Simulation summary

delta-SnAu (space group P63/mmc, No. 194), under uniaxial strain of -2% in the [11-20] direction by r2SCAN -> volume 23.0 Å³ per atom [experiment: unstrained SnAu (P63/mmc): volume = 22.35 Å³/atom (diffraction)]
ReO3-type AlF3, +3% [001] uniaxial strain, lateral dimensions fixed by HSE06@PBE -> theoretical band gap 9.70 eV [experiment: unstrained AlF3 (R-3c): band gap = 11.0 eV (approximate value)]
PtTiSTe3, sheet, +0.75% in-plane biaxial strain by PBEsol -> energy relative to the unstrained cell 0.746 meV/atom, mean in-plane stress, positive in tension 0.482 N/m
ZnIn2Se4 (space group I-4) by PBE (remark: doubtful: it includes the strain energy of another functional's geometry) -> energy relative to the Aem2 structure -10.05 meV/atom
In2ZnO4 (space group Pnma, No. 62), under uniaxial strain of -1.2% in the [100] direction by PBEsol -> mean electron effective mass 0.23 electron masses
NbHf2TiO8 (space group Cmmm, No. 65), +2.4% (001) biaxial strain, out-of-plane dimension fixed by PBEsol -> largest spin moment on one atom 0.515 μB, energy relative to the unstrained cell 18.04 meV/atom, mean in-plane stress, positive in tension 10.13 GPa
Pt3Mn (space group P4/mmm, No. 123) by PBEsol (remark: not the ground state) -> volume 14.6 Å³ per atom [experiment: Pt3Mn (Pm-3m): volume = 14.80 Å³/atom (diffraction)]
vacancy-ordered double perovskite MoRb2Cl6 by PBEsol -> density 3.307 g/cm³, mean distance to the nearest neighbour 2.619 Å, lattice constant a 9.876 Å, mean distance from the Mo site to its 6 nearest neighbours 2.369 Å [experiment: a = 9.99 Å (K2PtCl6 type, X-ray powder diffraction)]